DFT results

crystal, space group, system, method, remark, result, experiment
vacancy-ordered double perovskite Rb2SeBr6, -, pressurized to 2 GPa, TASK, -, directional harmonic mean hole mass ⟨1/m_h*⟩⁻¹ 1.598 m_0, -
monoclinic C6H2Cl2O4, P2_1/c, "+2% (001) biaxial strain, out-of-plane dimension fixed", r2SCAN+D3(BJ), -, directional harmonic mean hole mass ⟨1/m_h*⟩⁻¹ 3.220 m_0; E_strained − E_unstrained 1.286 meV/atom; direction-averaged in-plane stress σ_ip (positive for tension) 0.774 GPa, -
triclinic C13H17Br2N5O2Pt, P-1, -, rVV10, doubtful, directional harmonic mean hole mass ⟨1/m_h*⟩⁻¹ 1.271 m_0, -
C4H5Cl3O3, P-1, at 6 GPa, r2SCAN+D3(BJ), -, directional harmonic mean hole mass ⟨1/m_h*⟩⁻¹ 2.742 m_0, -
tetragonal BaSr2AlO4F, I4/mcm, -0.8% (110) biaxial strain, r2SCAN+D3(BJ)-ATM, -, directional harmonic mean hole mass ⟨1/m_h*⟩⁻¹ 1.867 m_0; E_strained − E_unstrained 1.267 meV/atom; direction-averaged in-plane stress σ_ip (positive for tension) -1.748 GPa, -
trigonal HgZn3S4, P3m1, "+2% (0001) biaxial strain, out-of-plane dimension fixed", DFT (r2SCAN), -, directional harmonic mean hole mass ⟨1/m_h*⟩⁻¹ 0.469 m_0; E_strained − E_unstrained 8.059 meV/atom; direction-averaged in-plane stress σ_ip (positive for tension) 2.939 GPa, -
Kr, Im-3m, -, rVV10, doubtful, directional harmonic mean hole mass ⟨1/m_h*⟩⁻¹ 1.681 m_0, -
C4O2S4, P21/c, at 1 GPa, r2SCAN+D3(BJ), -, directional harmonic mean hole mass ⟨1/m_h*⟩⁻¹ 2.713 m_0, -
Pb2Cd4Se3Te3, Cm, at 1.5 GPa, DFT (r2SCAN), -, directional harmonic mean hole mass ⟨1/m_h*⟩⁻¹ 0.702 m_0, -
orthorhombic rubidium lead tribromide, Pnma, constrained to the CsPbBr3 lattice, DFT (PBEsol), -, directional harmonic mean hole mass ⟨1/m_h*⟩⁻¹ 1.669 m_0, -
triclinic C16H10ZnN4O2, P-1, -, r2SCAN+D3(BJ), doubtful: it relaxed to a cell whose proportions differ from the given one's by over 8%, directional harmonic mean hole mass ⟨1/m_h*⟩⁻¹ 2.292 m_0; Hill shear modulus 7.21 GPa; Young's modulus (Voigt–Reuss–Hill average) 18.88 GPa; ν_H 0.310, -
tetragonal silver tetrathiophosphate, I-42m, -, TASK, -, directional harmonic mean hole mass ⟨1/m_h*⟩⁻¹ 0.751 m_0, -
monoclinic C5H8NO3PS, P2_1/c, pressurized to 3 GPa, r2SCAN+D4, -, directional harmonic mean hole mass ⟨1/m_h*⟩⁻¹ 3.629 m_0, -
TlRbSn2O3, R-3m, -, BEEF-vdW, -, directional harmonic mean hole mass ⟨1/m_h*⟩⁻¹ 0.333 m_0; median energy of optical excitations 3.989 eV, -
orthorhombic TaVO5, Pmc2_1, +4.5% (001) biaxial strain, DFT (LDA), doubtful, directional harmonic mean hole mass ⟨1/m_h*⟩⁻¹ 5.148 m_0, -
ilmenite-type calcium tin oxide, -, +1.5% [0001]/[1-100] shear strain, DFT (r2SCAN), doubtful, directional harmonic mean hole mass ⟨1/m_h*⟩⁻¹ 2.225 m_0, -
alpha-CF4, C2/c, at 1 GPa, rVV10, doubtful, directional harmonic mean hole mass ⟨1/m_h*⟩⁻¹ 6.712 m_0, -
hexagonal molybdenum diselenide, P-6m2, -, DFT (LDA), -, directional harmonic mean hole mass ⟨1/m_h*⟩⁻¹ 1.301 m_0; median energy of optical excitations 3.698 eV, "MoSe2 (P63/mmc): hole mass = 0.6 m_e (monolayer, 80 K, micro-ARPES)"
SrAu2SnSe4, I222, -, mBJ, -, directional harmonic mean hole mass ⟨1/m_h*⟩⁻¹ 0.684 m_0, -
rhombohedral zinc(II) selenide, R3m, -, DFT (LDA), -, directional harmonic mean hole mass ⟨1/m_h*⟩⁻¹ 0.252 m_0, "ZnSe (zincblende, F-43m): hole mass = 0.6 m_e"
Ca2BiSbO6, R-3, -, DFT (LDA), doubtful, directional harmonic mean hole mass ⟨1/m_h*⟩⁻¹ 1.870 m_0, -
scheelite-type yttrium orthovanadate, -, -1.2% (100) biaxial strain, DFT (r2SCAN), doubtful, directional harmonic mean hole mass ⟨1/m_h*⟩⁻¹ 2.107 m_0, -
LiVSe2, R3m, +0.75% biaxial strain in the (0001) plane, mBJ, -, directional harmonic mean hole mass ⟨1/m_h*⟩⁻¹ 1.429 m_0, -
monoclinic C2H6Hg, P2_1/c, -, rVV10, doubtful, directional harmonic mean hole mass ⟨1/m_h*⟩⁻¹ 2.507 m_0, -